Simulation summary

Hf2Ti3TaN6 in Cm by SevenNet-0 (machine-learned potential) => average volume per atom 10.6 Å3/atom
Re3B in Cmcm, no. 63, -0.8% uniaxial deformation along [100] by PET-OMat-S (machine-learned potential) => average volume per atom 12.6 Å3/atom [experiment: unstrained Re3B (Cmcm): volume 12.21 Å³/atom (diffraction)]
matlockite-type BaFCl in P4/nmm, no. 129, under 0.5 GPa by PET-OMat-S (machine-learned potential) => average volume per atom 24.0 Å3/atom [experiment: BaFCl (P4/nmm) at ambient pressure: volume 23.25 Å³/atom (diffraction)]
ordered In0.75Al0.25N in C2/m, no. 12 by GGA-PBE => average volume per atom 11.9 Å3/atom
ordered In0.5GaAl0.5O3 in Cm, no. 8, under biaxial strain of +1.5% in the (001) plane by MACE-MPA-0 (machine-learned potential) => average volume per atom 11.8 Å3/atom
Fe2PtPd in Cmmm, no. 65 by EAM (force field) => average volume per atom 13.0 Å3/atom
TiSiGe in C2/m, +1.2% biaxial strain in the (001) plane by GGA-PBEsol => average volume per atom 15.1 Å3/atom
AgFeMnO4 in Imma by PET-OMat-S (machine-learned potential) (remark: not the ground state) => average volume per atom 12.0 Å3/atom
BiVS4 in P-6m2, no. 187 by PBE+D3(BJ) => average volume per atom 20.0 Å3/atom
Zn2SSe in P-4m2 by GGA-PBEsol => average volume per atom 20.8 Å3/atom
CaGa2 in P63/mmc, at 1 GPa by GGA-PBEsol => average volume per atom 20.0 Å3/atom
ordered Hf0.75Zr0.25O2 in P-4m2, no. 115 by r²SCAN => average volume per atom 11.0 Å3/atom
HT-clinoenstatite magnesium metasilicate, under biaxial strain of +3% in the (001) plane by r²SCAN => average volume per atom 11.2 Å3/atom [experiment: unstrained MgSiO3 (Pbca): volume 10.39 Å³/atom (diffraction)]
PtGe3Se3Te in P4/mmm by PET-OMAD-S (machine-learned potential) => average volume per atom 20.9 Å3/atom
Na2Ga in I4/mcm by r²SCAN => average volume per atom 27.0 Å3/atom
calcium metatantalate in P42/mnm, no. 136 by CHGNet 0.3.0 (machine-learned potential) => average volume per atom 12.9 Å3/atom [experiment: CaTa2O6 (Pnma): volume 12.41 Å³/atom (diffraction)]